DFT results

Task: estimate the r2SCAN+rVV10 result for ScTe$_2$ (Pnma).
Answer: shear modulus G 16 GPa and elastic modulus (E) 42 GPa

Q: What does r²SCAN give for the (310) surface of RbNbOI4 (C2)?
A: The E$_{surf}$ is 0.10 J/m^2.

Q: What does r²SCAN give for CoRe$_3$ (P6$_3$/mmc)?
A: The density is 18.93 g/cc, the energy above the convex hull of competing phases is -9 meV per atom, the E$_{coh}$ per atom is 6.85 eV atom⁻¹ and the DOS at E$_F$ is 0.68 per eV per atom.

Q: What does r²SCAN give for the (103) face of CuYAs$_2$ (P4/nmm)?
A: The work function Φ is 4.08 eV.

Q: What does r²SCAN give for the (100) face of LaPbO (P4/nmm)?
A: The work function Φ is 2.56 eV.

Task: estimate the PBEsol result for the (11-20) surface of MoTe (P63/m).
Answer: work function Φ 4.87 eV

Task: estimate the r2SCAN+U result for the Li interstitial ($\mathrm{Li_{i}}$) in V$_2$MnSrNa$_2$O$_8$ (P2$_1$/c).
Answer: binding energy (BE) of one additional Li atom 0.30 eV, insertion voltage V$_{ins}$ (one Li atom added) 0.30 V, volume change on inserting one Li atom 6.1 Å^3 and total magnetic moment of the cell with one extra Li atom relative to the pristine cell 1 Bohr magnetons

Q: What does r2SCAN+rVV10 give for the (110) face of Zn$_3$Cu$_2$Ba (Cmcm)?
A: The work function Φ is 2.78 eV.

Q: What does r²SCAN give for TiP-type ZrAs (P63/mmc)?
A: The density is 6.73 g/cc, the energy above the convex hull of competing phases is -221 meV per atom, the E$_{coh}$ per atom is 5.61 eV atom⁻¹ and the DOS at E$_F$ is 0.34 per eV per atom.

Task: estimate the r²SCAN result for Zr$_4$C$_2$O (C2/m).
Answer: density 6.62 g/cc, energy above the convex hull of competing phases -14 meV per atom, E$_{coh}$ per atom 7.33 eV atom⁻¹ and DOS at E$_F$ 0.28 per eV per atom

Q: What does HSE06 give for RhSbSe (P2$_1$3)?
A: The theoretical E$_g$ is 1.19 eV.

Task: estimate the r²SCAN result for CuSc (Pnma).
Answer: atomic volume 17.6 Å^3/atom
As measured, CuSc (Pm-3m) has a volume of 17.26 Å³/atom (diffraction).

Task: estimate the r2SCAN+rVV10 result for the (10$\bar{1}$0) face of Tl$_3$Pd$_2$La$_3$ (P$\bar{6}$2m).
Answer: E$_{surf}$ 1.08 J/m^2

Task: estimate the HSE06+D3 result for As$_2$Te$_2$S (R$\bar{3}$m).
Answer: ΔE for the lowest-energy site swap of two unlike atoms 0.61 eV

Task: estimate the a search for surface states (r2SCAN) result for AgNbO3 (Cmcm) (remark: may differ on a face or cut of like energy; a learned potential puts a cut that couldn't be used 0.12 J/m² lower; the crystal distorts in a learned potential).
Answer: theoretical surface E$_g$ with a semi-local functional 1.35 eV

Q: What does HSE06 give for BiSm$_3$O$_6$ (Ia$\bar{3}$) (remark: 4f levels left out)?
A: The theoretical E$_g$ is 3.52 eV.